Simulation summary

formula & space group & case & theory & remark & result & experiment \\
\hline
zinc-blende ZnSe & - & based on the r2SCAN crystal structure & DD-r2SCANH with spin-orbit coupling & - & computed minimum direct band gap 2.68 eV & band gap = 2.67 eV (cubic, 300 K) \\
Ti$_{2}$AlC MAX phase & P6$_{3}$/mmc & - & SCAN & - & elastic stiffness constant C$_{33}$ 289 GPa; elastic stiffness constant C$_{44}$ 118 GPa; elastic stiffness constant C$_{66}$ 132 GPa & - \\
chalcostibite CuSbS$_{2}$ & - & - & PBEsol, harmonic, on the crystal relaxed again in that & without LO-TO splitting & highest phonon wavenumber at q = 0 (without LO–TO splitting) 343 cm⁻¹ & CuSbS2 (chalcostibite, Pnma): highest zone-centre phonon = 335 cm⁻¹ (film, Raman) \\
trigonal Cs$_{3}$Bi$_{2}$Br$_{9}$ & - & - & HSE & - & cell volume per atom 41.1 Å³ per atom & volume = 38.79 Å³/atom (diffraction) \\
HgCl & I4/mmm & on the r2SCAN+rVV10 structure & HSE & - & computed bandgap 3.31 eV & band gap = 3.5 eV \\
Eu3 Fe5 O12 & Ia$\bar{3}$d & - & revPBE+D3 & - & aggregate shear modulus 56.2 GPa; polycrystalline Young's modulus E 147 GPa; Poisson coefficient ν in the isotropic approximation 0.311; elastic stiffness constant C$_{11}$ 206 GPa; elastic stiffness constant C$_{12}$ 91.6 GPa; elastic stiffness constant C$_{13}$ 91.6 GPa & shear modulus = 74.5 GPa (garnet, 298 K, Hill average of single-crystal stiffnesses), Young's modulus = 192.6 GPa (garnet, 298 K, Hill average of single-crystal stiffnesses), Poisson's ratio = 0.293 (garnet, 298 K, Hill average of single-crystal stiffnesses), C11 = 251 GPa (ultrasonic velocities), C12 = 107 GPa (garnet) \\
CsCl-type CsI & Pm-3m & on the r2SCAN+D4 structure & r²SCAN & of the electrons alone, at long wavelengths & RI 1.77; linear birefringence 0.000 & refractive index = 1.7876 (CsCl structure, at 589 nm, 298 K) \\
body-centered tetragonal NbO$_{2}$ & I4$_{1}$/a & based on the r2SCAN crystal structure & r2SCAN with independent particles and r2SCAN's gap & - & electronic contribution to the dielectric constant 10.5 & electronic permittivity = 7.2 (low-temperature phase (distorted rutile), in the basal plane, 298 K, IR reflectance oscillator fit) \\